- rhombohedral Ga4Al2N5P in R3, P_Al (q = 0) (site 2 of 2), 24 atoms per supercell: DSH calculated widest gap near the Fermi level 1.962 eV, calculated gap between filled and empty levels 1.962 eV
- triclinic CdZn3Te4 in P1: r2SCAN50 calculated widest gap near the Fermi level 4.478 eV, calculated gap between filled and empty levels 4.478 eV
- rhombohedral Rb3NbSeTe3 in R3m, Se_Te (q = 0), 32 atoms per supercell: DFT-HSE06 calculated widest gap near the Fermi level 1.976 eV, calculated gap between filled and empty levels 1.976 eV
- LiNbO3-type ZnTiO3 in R3c: vdW-DF2 calculated widest gap near the Fermi level 2.891 eV, calculated gap between filled and empty levels 2.891 eV; vs observed: ZnTiO3 (R-3): band gap = 3.06 eV
- trigonal Cd3SSe2 in P31m, N_Se (site 2 of 2), N doping level: 25%: PBEsol+D3 calculated widest gap near the Fermi level 0.416 eV, calculated gap between filled and empty levels 0.000 eV
- trigonal Cd8SeTe7 in P3m1: r2SCAN0 calculated widest gap near the Fermi level 2.242 eV, calculated gap between filled and empty levels 2.242 eV
- triclinic Cu10In5B5AsS19 in P1: DFT-r2SCAN calculated widest gap near the Fermi level 1.187 eV, calculated gap between filled and empty levels 0.060 eV
- trigonal TiSn3S6Se2 in P-3m1, Ti_i (q = 0), 36 atoms per supercell: r2SCAN+D3(BJ) calculated widest gap near the Fermi level 0.390 eV, calculated gap between filled and empty levels 0.000 eV
- BaHfN2 in P4/nmm, Si substituting for N (6-fold site), 1 in 16: r2SCAN50 calculated widest gap near the Fermi level 1.205 eV, calculated gap between filled and empty levels 0.000 eV, net spin moment of the cell 1 μB, largest spin moment on one atom 0.411 μB; vs observed: undoped BaHfN2 (P4/nmm): band gap = 2.17 eV (polycrystal, optical absorption edge)
- monoclinic ZrSe3 in P21/m: DSH calculated widest gap near the Fermi level 1.250 eV, calculated gap between filled and empty levels 1.250 eV; vs observed: optical gap = 1.25 eV (ZrSe3 type)
- rhombohedral LaYO3 in R-3: DD-RSH-CAM calculated widest gap near the Fermi level 6.603 eV, calculated gap between filled and empty levels 6.603 eV
- tetragonal CaCu2SiS4 in I-42m, Va_Ca (q = 0), 32 atoms per supercell: DFT-HSE06 calculated widest gap near the Fermi level 2.686 eV, calculated gap between filled and empty levels 0.000 eV, net spin moment of the cell 1.994 μB, largest spin moment on one atom 0.112 μB
- trigonal InGa5Sb6 in P3m1: DFT-HSE06 calculated widest gap near the Fermi level 0.432 eV, calculated gap between filled and empty levels 0.432 eV
- PtPd2Te3Se3, Va_Se (q = 0) in a sheet, 36 atoms per supercell: DFT (LDA) calculated widest gap near the Fermi level 0.268 eV, calculated gap between filled and empty levels 0.268 eV
- cubic K4MnCl6 in Im-3m: r2SCAN+rVV10 calculated widest gap near the Fermi level 3.473 eV, calculated gap between filled and empty levels 3.473 eV
- stannite Cu2HgGeS4, Mo_Ge, substituted fraction x = 1/5: DFT-PBEsol calculated widest gap near the Fermi level 0.349 eV, calculated gap between filled and empty levels 0.000 eV; vs observed: undoped Cu2HgGeS4 (high-temperature orthorhombic, Pmn21): band gap = 1.6 eV